DFT results

## Pd5IrGeSi2 (space group Amm2, #38), biaxially strained by +1.5% in the (010) plane
DFT-r2SCAN results
volume per atom: 14.9 Å3/atom

## ordered Ga0.4Al0.6Sb (space group Cm, #8), biaxially strained by -1.5% in the (001) plane
DFT-PBE results
volume per atom: 29.6 Å3/atom

## CoFe (space group Pmm2), -2% biaxial strain in the (001) plane
MACE-MPA-0 (machine-learned potential) results
volume per atom: 11.3 Å3/atom
experiment: unstrained CoFe (Pm-3m): volume = 11.66 Å³/atom (diffraction)

## SnSi2 (space group Fm-3m, #225)
GFN1-xTB (tight binding) results
volume per atom: 21.8 Å3/atom

## FeNiCdZn (space group Pmm2, #25), biaxially strained by -2.4% in the (001) plane
DFT-PBE results
volume per atom: 14.1 Å3/atom

## CsCl-type CaTl (space group Pm-3m)
DFT-PBEsol results
volume per atom: 27.7 Å3/atom
experiment: volume = 28.47 Å³/atom (diffraction)

## TiSiN2O (space group Cc, #9)
DFT-PBEsol results
volume per atom: 14.2 Å3/atom

## rock-salt SnSe (space group Fm-3m), -0.8% biaxial strain in the (001) plane
DFT-r2SCAN results
volume per atom: 26.8 Å3/atom
experiment: unstrained SnSe (Fm-3m): volume = 27.27 Å³/atom (diffraction)

## CrMnZnAl9 (space group P-6m2, #187)
SevenNet-0 (machine-learned potential) results
volume per atom: 15.3 Å3/atom

## SiC (space group I212121, #24)
DFT-r2SCAN results
volume per atom: 11.0 Å3/atom
experiment: SiC (R3m): volume = 10.35 Å³/atom (diffraction)

## Pb7S4Se3 (space group R-3m, #166), R-3m-ordered, unlike-pair fraction 14%
DFT-PBEsol results
volume per atom: 26.8 Å3/atom

## CoSnH3 (space group Cmcm, #63), uniaxially strained by +3% along [001]
PBE+D3(BJ) results
volume per atom: 10.2 Å3/atom

## NaAlZr2O6 (space group P4/mmm, #123)
MACE-MPA-0 (machine-learned potential) results
volume per atom: 14.1 Å3/atom

## SnSi2O6 (space group C2, #5), biaxially strained by +1.2% in the (100) plane
DFT-PBEsol results
volume per atom: 14.4 Å3/atom

## AgCuO2 (space group C2/m, #12)
DFT-PBE results
volume per atom: 13.0 Å3/atom
experiment: AgCuO2 (R-3m): volume = 12.39 Å³/atom (diffraction)

## CoAgAl6 (space group P-6m2, #187)
DFT-PBE results
volume per atom: 16.1 Å3/atom

## wurtzite AlAs (space group P63mc)
DFT-r2SCAN results
volume per atom: 22.9 Å3/atom
experiment: AlAs (F-43m): volume = 22.67 Å³/atom (diffraction)

## WReS6 (space group P4/m, #83)
DFT-PBEsol results
volume per atom: 20.3 Å3/atom

## In4GaAlSb6 (space group P3m1, #156)
PET-MAD-S 1.6 (machine-learned potential) results
volume per atom: 33.0 Å3/atom

## YLuO3 (space group P3m1), +2% biaxial strain in the (11-20) plane
DFT-PBE results
volume per atom: 13.5 Å3/atom

## CuBiS2 (space group P3m1, #156), 4 GPa
DFT-PBE results
volume per atom: 22.5 Å3/atom
experiment: CuBiS2 (Pnma) at ambient pressure: volume = 21.81 Å³/atom (diffraction)

## GeSb2Se4 (space group I-4m2, #119), 0.5 GPa
MACE-MPA-0 (machine-learned potential) results
volume per atom: 26.2 Å3/atom

## ordered TaSi0.75Ge0.25 (space group Cmmm, #65)
PET-OMAD-S (machine-learned potential) results
volume per atom: 15.7 Å3/atom

## MnFeCo3Ni3 (space group P-4m2), -1% biaxial strain in the (001) plane
DFT-r2SCAN results
volume per atom: 11.1 Å3/atom